DFT results

InFe [Pm-3m]; r²SCAN; E_f: 0.39 eV per atom
B3 AlP, under biaxial strain of -3% in the (111) plane; PET-OMAD-S (machine-learned potential); direction-averaged lattice contribution to the thermal conductivity at 300 K: 86.73 W m-1 K-1; in-plane (⊥ c) lattice thermal conductivity at 300 K: 83.78 W m-1 K-1; c-axis component of the lattice thermal conductivity tensor at 300 K: 92.63 W m-1 K-1; orientation-averaged phonon thermal conductivity at 300 K for isotopically pure material: 86.73 W m-1 K-1 [measured: unstrained AlP (F-43m): thermal conductivity 90 W/(m K) (300 K); unstrained AlP (cubic, F-43m): thermal conductivity 92 W/(m K)]
NiCs2F5 [P4/mmm]; PBEsol+U; largest single-site spin moment (m_max): 2.323 μ_B
CrYF6 [R-3], under biaxial strain of -4.5% in the (0001) plane; PBE0; volume per atom: 15.7 Å3/atom
BaTeI [Immm]; TPSS; electron effective mass: 0.40 m_0
Pd3Pt2 [I4/mmm]; GGA-PBEsol; near-Fermi-level density of states (DOS, window half-width ≈ 0.2 eV): 1.897 states/eV per atom; GH: 62.76 GPa; modulus of elasticity (Hill average): 173.1 GPa; elastic stiffness c11: 351.9 GPa; elastic stiffness c12: 162.8 GPa; elastic stiffness c13: 208.2 GPa
CdHgZnTe3 [Imm2]; r²SCAN; electron effective mass: 0.06 m_0
Rh3InSrBaO8 [R3m]; mBEEF; volume per atom: 14.9 Å3/atom
InZn3Zr2 [Pmm2]; HSE; E_f: -0.33 eV per atom
SnHfO4 [P21/m]; r²SCAN; volume per atom: 11.5 Å3/atom
AlZn2Ca2 [Immm]; HSE; bulk modulus K: 43 GPa
ZrNiF6 [Fm-3m], under biaxial strain of +1.5% in the (001) plane; PBE0-1/3; largest single-site spin moment (m_max): 1.841 μ_B; strain energy per atom: 4.941 meV per atom; average in-plane stress (σxx + σyy)/2 (tensile > 0): 3.146 GPa
Na2LaBiSe3S [Pm]; r²SCAN; volume per atom: 27.0 Å3/atom
Mo2RuNi [P4/mmm]; HSE; bulk modulus K: 292 GPa
HfFe4Si3 [P4/mmm]; PBEsol+DMFT; largest paramagnetic-state d-shell local moment at long times: 0.135 μ_B; largest unscreened (instantaneous) d-shell local moment: 1.602 μ_B; quasiparticle mass enhancement factor m*/mb: 1.365
MgNi2O3 [C2/m]; HSE; volume per atom: 9.1 Å3/atom
BiVTi2 [P4/mmm]; r²SCAN (remark: without LO-TO splitting); highest optical phonon frequency at Γ: 265 cm⁻¹
BaMgAg [I4/mmm]; GGA-PBEsol; near-Fermi-level density of states (DOS, window half-width ≈ 0.2 eV): 0.770 states/eV per atom; GH: 10.42 GPa; modulus of elasticity (Hill average): 27.50 GPa; elastic stiffness c11: 41.75 GPa; elastic stiffness c12: 16.97 GPa; elastic stiffness c13: 21.44 GPa
wolframite-type ScNbO4 [P2/c], on the lattice of InNbO4; HSE; calculated minimum direct band gap: 5.022 eV [measured: ScNbO4 (P2/c): optical gap 4.8 eV (from a fit with excitons, not a Tauc plot, at room temperature, by diffuse reflectance, on a powder)]
SnInAu [P42/mmc]; PET-OMAD-S (machine-learned potential); volume per atom: 24.0 Å3/atom
NaLiCd2I6 [Cm]; GGA-PBEsol; calculated band gap: 2.23 eV
ordered BaS0.8Se0.2 [C2/m]; r²SCAN; volume per atom: 33.8 Å3/atom
IrPdGeSi [P4mm]; GGA-PBEsol; in-plane ρλ product: 11.54 10⁻¹⁶ Ω m²; ρλ figure of merit for c-axis transport: 12.02 10⁻¹⁶ Ω m²
AlInBSb3 [Pmn21]; HSE; calculated minimum direct band gap: 0.711 eV; mh* (harmonic average over directions): 0.124 m_0
Bi2GeO5 [Cmc21], under biaxial strain of +1% in the (001) plane; r²SCAN; static dielectric constant: 35.1
β-WO3 [Pbcn], under 12 GPa; SevenNet-0 (machine-learned potential) (remark: without LO-TO splitting); highest optical phonon frequency at Γ: 1055 cm⁻¹
AgH4MoNSe4 [I-4]; vdW-DF-C09; calculated band gap: 0.79 eV
AgCu3YMg [R3m]; HSE (remark: without LO-TO splitting); highest optical phonon frequency at Γ: 239 cm⁻¹
PtZrHfSe3STe2 [Cm]; rVV10; E_f: -0.83 eV per atom
K2Sn2PSb [P3m1]; LDA; mh* (harmonic average over directions): 0.250 m_0
InZnTlCl6 [P312]; GGA-PBEsol; calculated band gap: 3.04 eV
ordered Mg0.25Zn0.75S0.5Se0.5 [Amm2]; MGGAC; calculated minimum direct band gap: 3.003 eV